Calculated properties

We ran PET-OMAD-S (machine-learned potential) on monoclinic TaVO5 (Pm, no. 6) (at 15 GPa) and found that its volume per atom is 11 A^3/atom. Measurements on TaVO5 (Pnma) at ambient pressure find a volume of 16.19 Å³/atom (diffraction).
When wurtzite BN is calculated with PBEsol (remark: doubtful: it includes the strain energy of another functional's geometry), the relative total energy (P-6m2 phase taken as zero) is -17.10 meV per atom.
When tetragonal CuInO2 (P4mm, no. 99) is calculated with MACE-MPA-0 (machine-learned potential), the volume per atom is 13 A^3/atom. As measured, CuInO2 (R-3m) has a volume of 13.60 Å³/atom (diffraction).
When rutile GeO2 (P42/mnm) is calculated with rSCAN, the hole effective mass (harmonic mean over directions) is 1.314 m_0.
When α-MgSO4 (shear strain of +1.8% between the [010] and [100] directions) is calculated with CHGNet 0.3.0 (machine-learned potential), the E_strained − E_unstrained is 0.516 meV per atom and the shear stress is 0.727 GPa.
When orthorhombic MgEuCoAl3 (Pmma, no. 51) is calculated with PBE+U, the magnetic moment per atom is 0.0 μB/atom.
We ran r²SCAN on tetragonal KSrZrNbO6 (P4/nmm, no. 129) (biaxially strained by +2.25% in the (001) plane) (remark: doubtful) and found that its effective mass of electrons is 0.48 m_0.
We ran GFN1-xTB (tight binding) on Ga2AlAs3 (P3m1) (+0.8% biaxial strain in the (0001) plane) (remark: without LO-TO splitting) and found that its highest optical phonon frequency at Γ is 325 cm-1.
We ran LAK on cubic TaN and found that its mean Fermi velocity ⟨vF⟩ is 10.29 10⁵ m/s.
We ran PBE+D3(BJ) on CsSb2Se4 (P-1) (+3% biaxial strain in the (001) plane) and found that its hole effective mass (harmonic mean over directions) is 0.705 m_0, its E_strained − E_unstrained is 7.045 meV per atom and its average in-plane stress (σxx + σyy)/2 (tensile > 0) is 1.191 GPa.
We ran PBE on tetragonal GeSc2Se2Te2 (I-4m2, no. 119) (biaxially strained by -2% in the (001) plane) (remark: doubtful: the gap is so narrow that the bands may be inverted) and found that its hole effective mass (harmonic mean over directions) is 0.208 m_0.
When monoclinic W3Ti4MoSi8 (Pm, no. 6) (biaxially strained by +1.6% in the (010) plane) is calculated with r²SCAN, the distance from W to its farthest first-shell neighbor is 2.660 Å and the εzz (z normal to the (010) plane) is -1.910 %.
When rhombohedral GaBPSb (R3m, no. 160) is calculated with PBEsol+D3(BJ), the effective mass of electrons is 0.28 m_0.
We ran r²SCAN on tetragonal LiZnSb (P4/nmm, no. 129) (biaxially strained by +1.5% in the (100) plane) and found that its c lattice constant is 6.944 Å, its calculated density is 5.019 g/cc, its mean nearest-neighbour distance is 2.793 Å, its shortest Sb–X distance (X in the first shell) is 2.741 Å and its distance from Sb to its farthest first-shell neighbor is 3.100 Å. Measurements on unstrained LiZnSb (GaGeLi type, P63mc) find a density of 5.222 g/cm³.
We ran PET-MAD-S 1.6 (machine-learned potential) on Ag3Cu3Sn2 (Pmm2) and found that its Voigt–Reuss–Hill shear modulus is 27.37 GPa and its VRH-averaged elastic modulus E is 74.97 GPa.
When orthorhombic Mo3ReS8 (Imm2, no. 44) is calculated with PBEsol, the density of states N(E) averaged over approximately EF ± 0.4 eV is 0.241 states/eV per atom.
We ran PBE+rVV10L on CoFe (R-3m) (remark: doubtful: it includes the strain energy of another functional's geometry) and found that its relative total energy (Cmmm phase taken as zero) is 34.91 meV per atom.
When RhRuZn2 (Fm-3m) is calculated with PBE, the density of states N(E) averaged over approximately EF ± 0.2 eV is 1.321 states/eV per atom, the mean Fermi velocity ⟨vF⟩ is 3.251 10⁵ m/s, the spin polarization near EF is -47.27 %, the Voigt–Reuss–Hill shear modulus is 61.25 GPa, the VRH-averaged elastic modulus E is 164.6 GPa and the elastic stiffness constant C11 is 208.5 GPa.
We ran PET-OMAD-S (machine-learned potential) on trigonal Al2NP (P3m1, no. 156) and found that its E_form is -0.7 eV per atom.
We ran PBE on tetragonal MgZnSe2 (P4/mmm, no. 123) and found that its unit cell dimension a is 3.848 Å, its c lattice constant is 5.446 Å, its calculated density is 5.099 g/cc and its mean nearest-neighbour distance is 2.721 Å.
We ran PBE on monoclinic HfZrGe2O8 (C2/m, no. 12) (+1.5% strain along [010], no Poisson relaxation) and found that its effective mass of electrons is 0.32 m_0.
When dolomite-type CaB2SnO6 (at 12 GPa) is calculated with PBE, the ΔV/V is -8.561 %.
When SnO2 (P3121) is calculated with LDA, the volume per atom is 15 A^3/atom. Experiment gives SnO2 (P42/mnm) a volume of 11.91 Å³/atom (diffraction).
When monoclinic InCuO (C2/c, no. 15) (at 8 GPa) is calculated with r²SCAN, the volume per atom is 16 A^3/atom.